Computed values

Crystal; Space group; Method; Energy of formation [eV per atom]; measured
GaAlSb2; I-42d; r2SCAN+rVV10; -0.22; -
A15 Mo3Ga; Pm-3n; DFT (r2SCAN); -0.19; formation enthalpy -66.4 kJ/mol (powder, high-temperature direct synthesis calorimetry)
monoclinic Bi3InTa4O16; P2; DFT (r2SCAN); -2.42; -
tetragonal LiPdTl4; I4/mcm; DFT (r2SCAN); -0.18; -
Mn5V4O12; C2/c; r2SCAN+U; -2.29; -
rhombohedral Sr3Sc4O9; R3; DFT (r2SCAN); -3.54; -
monoclinic TiTa; P21/m; DFT (r2SCAN); 0.05; -
NaGe3SbTe5; Cm; r2SCAN+rVV10; -0.22; -